When SnHfS<sub>2</sub>Se<sub>2</sub> [P2/m, no. 10] (under biaxial strain of +0.5% in the (100) plane) is calculated with PBE+D3(BJ), the cell parameter a is 5.902 Å, the lattice parameter b is 3.713 Å, the cell length c is 6.588 Å, the theoretical density is 5.982 g/cm³, the mean nearest-neighbour distance is 2.616 Å and the min. Hf–1NN distance is 2.550 Å. When Sc3RuC4 [Immm] (-1% biaxial strain in the (001) plane) is calculated with PBEsol, the cell parameter a is 3.250 Å, the lattice parameter b is 4.420 Å, the cell length c is 12.34 Å, the theoretical density is 5.321 g/cm³, the mean nearest-neighbour distance is 1.867 Å and the min. C–1NN distance is 1.424 Å. In the lab, Sc3RuC4 (Immm) shows a = 3.311, b = 4.489, c = 12.385 Å (293 K, X-ray diffraction, on the paper's own axes). We ran PBEsol on PbO [P6<sub>3</sub>/mmc, no. 194] (remark: doubtful) and found that its cell parameter a is 3.546 Å. When Al<sub>2</sub>GaInAs<sub>2</sub>Sb<sub>2</sub> [Pm, no. 6] is calculated with r2SCAN, the cell parameter a is 7.376 Å, the lattice parameter b is 4.258 Å, the cell length c is 7.406 Å, the theoretical density is 4.777 g/cm³, the mean nearest-neighbour distance is 2.559 Å and the cell angle beta (conventional cell) is 109.2 deg. When MnS [R-3m, no. 166] is calculated with PBEsol, the cell parameter a is 3.573 Å, the cell length c is 8.652 Å, the theoretical density is 4.530 g/cm³, the mean nearest-neighbour distance is 2.517 Å, the min. S–1NN distance is 2.517 Å and the distance from sulfur to the furthest atom in its first coordination sphere is 2.517 Å. As measured, MnS (α, Fm-3m) has a density of 4.03 g/cm³ (pycnometric or direct). When cubic perovskite TiCaO<sub>3</sub> is calculated with PBE, the cell parameter a is 3.880 Å, the theoretical density is 3.865 g/cm³, the mean nearest-neighbour distance is 2.101 Å, the min. O–1NN distance is 1.940 Å and the distance from oxygen to the furthest atom in its first coordination sphere is 1.940 Å. Experimentally, TiCaO3 (Pm-3m) has a = 3.897 Å (cubic perovskite, high-temperature phase, above about 1400 C). Experimentally, TiCaO3 (Pnma) has a density of 4 g/cm³. We ran rev-vdW-DF2 on CdSn3S4 [P4mm] and found that its cell parameter a is 7.046 Å, its cell length c is 3.994 Å, its theoretical density is 4.998 g/cm³ and its mean nearest-neighbour distance is 2.656 Å. When NaSbSTe [Pmm2, no. 25] is calculated with rVV10, the cell parameter a is 4.314 Å, the lattice parameter b is 5.773 Å, the cell length c is 13.28 Å, the theoretical density is 4.586 g/cm³ and the mean nearest-neighbour distance is 2.836 Å.